DFT results

formula; space group; functional; remark; enthalpy of formation [eV/atom]; experiment
PbTiO2S; P4/mmm; PBE; -; -1.72; -
K2AuTlI6; P4/mmm; r²SCAN; doubtful: it includes the strain energy of another functional's geometry; -0.91; -
W2Ta2STe7; Cm; r²SCAN; doubtful: it includes the strain energy of another functional's geometry; -0.30; -
MgO2 (magnesium peroxide); Pa-3; RPBE; -; -1.55; formation enthalpy = -148.9 kcal/mol (298 K)
ordered Si0.5Ge0.5; I-4m2; r2SCAN+rVV10; doubtful: it includes the strain energy of another functional's geometry; 0.42; -
PtGe (platinum monogermanide); P6_3/mmc; PBEsol; doubtful: it includes the strain energy of another functional's geometry; -0.45; PtGe (Pnma): formation enthalpy = -90.79 kJ/mol (direct synthesis calorimetry)
InGa3P3Sb; Pmm2; r²SCAN; doubtful: it includes the strain energy of another functional's geometry; -0.35; -
Ti2Ga6C; Fm-3m; PBE; doubtful: it includes the strain energy of another functional's geometry; 0.28; -
TiSnNbTe6; Cm; rev-vdW-DF2; doubtful: it includes the strain energy of another functional's geometry; -0.37; -
AgAuSn; I4/mmm; PBEsol; -; -0.13; -
IrFe2Pt; P4/mmm; PBEsol; -; -0.12; -
SnPbGe2; R3m; revPBE+SOC; -; 0.14; -
NbGeC2; P3m1; LDA; doubtful: it includes the strain energy of another functional's geometry; 0.29; -
InGaPAs; Cm; PBEsol; -; -0.24; -
Mg2Nb; Fddd; PET-OMat-S (machine-learned potential); -; 0.45; -
NbW; R-3m; PET-OMAD-S (machine-learned potential); -; 0.43; -